First-principles data

Formula, Symmetry, System, Method, Remark, Result, measured
Hf2Mn3Ga, R-3m, "neutral Mn-on-Ga antisite, 24-atom cell, from the pure elements", r2SCAN, doubtful, defect formation energy -0.47 eV, -
Y3Pd2Zn, P-3m1, "neutral Y vacancy (next to 4 Pd and 4 Zn), 36-atom cell", HSE06, -, density of states within about 0.4 eV of the Fermi energy 0.576 states/eV per atom, -
skippenite (Bi2Se2Te), R-3m, -, HSE06+D3(BJ), -, calculated largest gap near E_F 1.145 eV; calculated electronic gap between occupied and empty levels 1.145 eV, "Bi2Se2Te (alloy, R-3m): band gap 0.25 eV (ARPES at 10-80 K)"
YVO4, I41/amd, -, LDA, -, formation energy per atom -3.33 eV/atom, -
Ag8Au2Zn, -, "(001)-cut slab, slab thickness of about 12 Å, indexed in the ordered cell, Ag atoms nearest the surface replaced with Cu", PBEsol, -, E_vac − E_F 4.64 eV, -
L12 Cu3Zn (111) surface, -, film 4.2 angstroms in thickness, MVS, "doubtful: the k-mesh, or the interpolation on it, may be too coarse", density of states within about 0.2 eV of the Fermi energy 0.350 states/eV per atom, -
ordered MoS1.5Se0.5, R3m, "arsenic replacing selenium (site 1 of 2), substitution level 1/6", HSE06+D3(BJ), doubtful: it includes the strain energy of another functional's geometry, substitution energy E_sub 1.64 eV, -
ordered PbS0.25Se0.75, P4/mmm, "neutral selenium-on-lead antisite defect (next to 4 S and 2 Se), 32-atom cell, chemical potentials of the pure elements", LDA, doubtful: it includes the strain energy of another functional's geometry, defect formation energy 2.69 eV, -